{"formula": "ordered Si0.5Ge2.5N4", "sg": "Pm, no. 6", "case": "+1.5% equibiaxial strain in (001), other strain components zero", "xc": "DFT-PBEsol", "remark": "doubtful", "directionally averaged hole effective mass (harmonic mean) [m_e]": 1.540}
{"formula": "GaAlPSb", "sg": "Cm", "xc": "DFT-r2SCAN", "directionally averaged hole effective mass (harmonic mean) [m_e]": 0.728}
{"formula": "Sn3GeO8", "sg": "C2/m", "case": "-3% biaxial strain in the (001) plane", "xc": "DFT-PBEsol", "directionally averaged hole effective mass (harmonic mean) [m_e]": 2.843, "strain energy per atom [meV per atom]": 18.49, "direction-averaged in-plane stress σ_ip (positive for tension) [GPa]": -8.467}
{"formula": "Zn2CdTe3", "sg": "Cmc2_1, no. 36", "xc": "DFT-r2SCAN", "directionally averaged hole effective mass (harmonic mean) [m_e]": 0.268}
{"formula": "scandium sesquiselenide (Sc2Se3)", "sg": "R-3m, no. 166", "xc": "DFT (LDA)", "directionally averaged hole effective mass (harmonic mean) [m_e]": 0.668, "shear modulus (VRH average) [GPa]": 23.31, "E_Hill [GPa]": 58.32, "c11 [GPa]": 111.0, "c12 [GPa]": 27.04}
{"formula": "Ge2HfTiO6", "sg": "P4/mmm", "case": "on the lattice of Sn2HfTiO6", "xc": "PBEsol+U", "remark": "doubtful", "directionally averaged hole effective mass (harmonic mean) [m_e]": 1.606}
{"formula": "zinc tin trioxide (ZnSnO3)", "sg": "R3c, no. 161", "case": "(0001) plane strained biaxially by -1.2%", "xc": "rev-vdW-DF2", "remark": "doubtful", "directionally averaged hole effective mass (harmonic mean) [m_e]": 2.293}
{"formula": "orthorhombic caesium lead bromide", "xc": "DFT-r2SCAN", "directionally averaged hole effective mass (harmonic mean) [m_e]": 1.575, "measured": "hole mass 0.24 m_e (single crystal, angle-resolved photoelectron spectroscopy)"}
{"formula": "GaAl2Sb3", "sg": "I-4m2", "case": "+1% uniaxial strain along [001], other dimensions held", "xc": "DFT-PBEsol", "directionally averaged hole effective mass (harmonic mean) [m_e]": 0.116, "strain energy per atom [meV per atom]": 0.689, "stress along the uniaxial loading direction (positive for tension) [GPa]": 0.795}
{"formula": "ordered Sn0.25Ge0.25Si0.5O2", "sg": "C2, no. 5", "xc": "DFT-r2SCAN", "directionally averaged hole effective mass (harmonic mean) [m_e]": 3.402}
{"formula": "Y3AlN4", "sg": "Pm", "xc": "DFT-r2SCAN", "directionally averaged hole effective mass (harmonic mean) [m_e]": 0.838, "shear modulus (VRH average) [GPa]": 42.47, "E_Hill [GPa]": 114.8, "Voigt-Reuss-Hill Poisson ratio ν_VRH": 0.351, "longitudinal acoustic velocity (polycrystalline average) [km/s]": 6.325}
{"formula": "hafnium(IV) silicate (HfSiO4)", "sg": "F-43m, no. 216", "case": "in the GeSiO4 lattice", "xc": "PBE+rVV10L", "remark": "doubtful", "directionally averaged hole effective mass (harmonic mean) [m_e]": 2.117}
{"formula": "ordered Hf0.5Ti0.5O2", "sg": "R-3m, no. 166", "xc": "DFT-PBE", "directionally averaged hole effective mass (harmonic mean) [m_e]": 0.654}
{"formula": "ordered W0.75Mo0.25Te2", "sg": "Pmm2, no. 25", "case": "(010) plane strained biaxially by +1.5%", "xc": "DFT-PBE", "directionally averaged hole effective mass (harmonic mean) [m_e]": 1.142}
{"formula": "B2AlSb3", "sg": "Imm2", "xc": "DFT-PBE", "remark": "doubtful: the gap is so narrow that the bands may be inverted", "directionally averaged hole effective mass (harmonic mean) [m_e]": 0.177}
{"formula": "ordered Hf0.75Zr0.25O2", "sg": "P-42m, no. 111", "case": "-2.25% equibiaxial strain in (001), other strain components zero", "xc": "DFT-PBE", "directionally averaged hole effective mass (harmonic mean) [m_e]": 1.255, "strain energy per atom [meV per atom]": 21.69, "direction-averaged in-plane stress σ_ip (positive for tension) [GPa]": -14.16}
{"formula": "Mo2S3Se", "sg": "P-3m1", "case": "+2% biaxial strain in the (0001) plane", "xc": "DFT (LDA)", "directionally averaged hole effective mass (harmonic mean) [m_e]": 0.677, "strain energy per atom [meV per atom]": 12.15, "direction-averaged in-plane stress σ_ip (positive for tension) [GPa]": 5.264}
{"formula": "ordered In0.5Sc0.5N", "sg": "P3m1, no. 156", "xc": "WC", "remark": "doubtful", "directionally averaged hole effective mass (harmonic mean) [m_e]": 0.584}
{"formula": "SiGe", "sg": "Imm2", "case": "+1% biaxial strain in the (010) plane, other dimensions held", "xc": "DFT-r2SCAN", "directionally averaged hole effective mass (harmonic mean) [m_e]": 0.152}
{"formula": "ZrSiC2", "sg": "R3m, no. 160", "case": "uniaxial strain ε = +1.6% along [0001]", "xc": "DFT-PBEsol", "directionally averaged hole effective mass (harmonic mean) [m_e]": 0.774, "strain energy per atom [meV per atom]": 3.215, "stress along the uniaxial loading direction (positive for tension) [GPa]": 4.956}
{"formula": "Pb3Se2Te", "sg": "Immm, no. 71", "case": "uniaxial strain ε = -2.4% along [010]", "xc": "GLLB-SC", "directionally averaged hole effective mass (harmonic mean) [m_e]": 0.139}
{"formula": "Hf3Sn3N8", "sg": "P-6, no. 174", "case": "at a pressure of 10 GPa", "xc": "DFT-PBE", "directionally averaged hole effective mass (harmonic mean) [m_e]": 1.059}
{"formula": "ordered YIn0.5Ga0.5O3", "sg": "P-6m2, no. 187", "case": "uniaxial strain ε = +1% along [11-20]", "xc": "DFT-PBEsol", "directionally averaged hole effective mass (harmonic mean) [m_e]": 1.131, "strain energy per atom [meV per atom]": 0.613, "stress along the uniaxial loading direction (positive for tension) [GPa]": 1.496}
{"formula": "Pb3HfZr2O9", "sg": "P3m1", "case": "+1.5% biaxial strain in the (0001) plane", "xc": "LAK", "remark": "doubtful", "directionally averaged hole effective mass (harmonic mean) [m_e]": 1.835}
{"formula": "K5PS4Cl2", "sg": "Amm2, no. 38", "case": "in the Ag5PS4Cl2 lattice", "xc": "revPBE", "directionally averaged hole effective mass (harmonic mean) [m_e]": 1.157}
{"formula": "ordered Sc0.5Al0.25Ga0.25N", "sg": "P-1, no. 2", "case": "ordering with P-1 symmetry, 80% of pairs unlike", "xc": "r2SCAN+rVV10", "directionally averaged hole effective mass (harmonic mean) [m_e]": 0.423}
{"formula": "diindium trioxide (In2O3)", "sg": "R-3, no. 148", "xc": "DFT-r2SCAN", "remark": "doubtful", "directionally averaged hole effective mass (harmonic mean) [m_e]": 1.923}
{"formula": "ordered W0.5Mo0.5SeTe", "sg": "P3m1, no. 156", "case": "(0001) plane strained biaxially by -0.5%", "xc": "PBE+D3(BJ)", "directionally averaged hole effective mass (harmonic mean) [m_e]": 1.085, "strain energy per atom [meV per atom]": 0.736, "direction-averaged in-plane stress σ_ip (positive for tension) [GPa]": -0.954}
{"formula": "Cd5ZnS5Se", "sg": "P2, no. 3", "xc": "GLLB-SC", "directionally averaged hole effective mass (harmonic mean) [m_e]": 0.370}
{"formula": "SnSi6C7", "sg": "R3m, no. 160", "xc": "DFT-PBE", "directionally averaged hole effective mass (harmonic mean) [m_e]": 0.619}
{"formula": "YIn3O6", "sg": "R3", "xc": "DFT-PBEsol", "remark": "doubtful", "directionally averaged hole effective mass (harmonic mean) [m_e]": 3.464}
{"formula": "ordered Zr0.25Ti0.75O2", "sg": "Cmmm, no. 65", "case": "under +3% shear between [100] and [010]", "xc": "GFN1-xTB (tight binding)", "directionally averaged hole effective mass (harmonic mean) [m_e]": 0.894, "strain energy per atom [meV per atom]": 1.077, "τ_shear [GPa]": 1.210}